Simulation summary

crystal; symmetry; case; functional; remark; result; expt.
cubic VPbO3; Pm-3m, cubic; AFM, alternating (111) planes; DFT (r2SCAN); -; calculated band gap 0.00 eV; -
AlGa3InNAs4; Cm, monoclinic; -; MACE-MPA-0 (machine-learned potential); -; atomic volume 21.6 Å³ per atom; -
ordered Cd0.5Hg0.5Te; P3m1, trigonal; uniaxial [11-20] strain of -2%; DFT (r2SCAN); -; "energy difference ΔE with respect to the unstrained lattice 1.822 meV per atom; stress along the uniaxial loading direction (positive for tension) -0.798 GPa"; -
Ga6AsSb5; Cm; -; MACE-MPA-0 (machine-learned potential); -; minimum optical phonon frequency ω_min at the Γ point (imaginary modes negative) 45.87 cm⁻¹; -
NdS; Fm-3m; -2.4% uniaxial strain along [001]; CHGNet 0.3.0 (machine-learned potential); -; atomic volume 23.4 Å³ per atom; unstrained NdS (Fm-3m): volume 22.92 Å³/atom (diffraction)
Si3C5; P-43m, cubic; (001) plane strained biaxially by -2.25%, remaining dimensions unchanged; DFT (PBE); -; minimum optical phonon frequency ω_min at the Γ point (imaginary modes negative) 380.9 cm⁻¹; -
1T-VS2; -; at the lattice parameters of VSe2; MS2; -; net magnetic moment μ 0.33 μ_B/atom; -
B2NSb; P-3m1, trigonal; -; rVV10; -; "crystallographic density D_x 4.911 g cm⁻³; nearest-neighbor distance averaged over all atoms 1.819 angstrom; unit-cell edge length a 2.824 angstrom; c 15.41 angstrom; average Sb-site bond length (3 nearest neighbors) 2.404 angstrom"; -
ordered Cd0.8Zn0.2Te; Imm2, orthorhombic; ε_biax = -4.5% in the (001) plane; HSE06@PBE; -; calculated min. direct gap 1.283 eV; Cd0.8Zn0.2Te (alloy, F-43m): optical gap 1.57 eV (300 K, transmission cut-on energy, optical transmission)
insoluble anhydrite (CaSO4); -; -; AM05; doubtful; directionally averaged hole effective mass (harmonic mean) 3.602 m_e; -
CdHg2SeTe2; Imm2, orthorhombic; -; DFT (PBEsol); -; E_form -0.27 eV atom⁻¹; -
gray As; R-3m; +2.4% uniaxial strain along [1-100], other dimensions held; PBE+D4; without LO-TO splitting; ω_max(Γ) 233 cm⁻¹; unstrained As (A7, R-3m): highest zone-centre phonon 257 cm⁻¹ (A1g mode, approximate, Raman spectroscopy)
WGa3Sc3O12; R3, rhombohedral; at the lattice parameters of In3Ga3WO12; optB86b-vdW; -; calculated band gap 3.24 eV; -
InSc2Y2N5; P1, triclinic; P1-ordered, unlike-pair fraction 63%; MS2; doubtful: it includes the strain energy of another functional's geometry; energy relative to the C2/m ordering 5.618 meV per atom; -
Sr4GeBr4; P-43m, cubic; -; PET-OMat-S (machine-learned potential); -; E_form -1.52 eV atom⁻¹; -
YCo4Ni; P-6m2; -; DFT (PBE); -; "unit-cell edge length a 4.899 angstrom; c 3.959 angstrom; crystallographic density D_x 7.735 g cm⁻³; nearest-neighbor distance averaged over all atoms 2.498 angstrom; shortest Y nearest-neighbour distance 2.829 angstrom; largest Y–ligand distance in the first coordination shell 3.149 angstrom"; -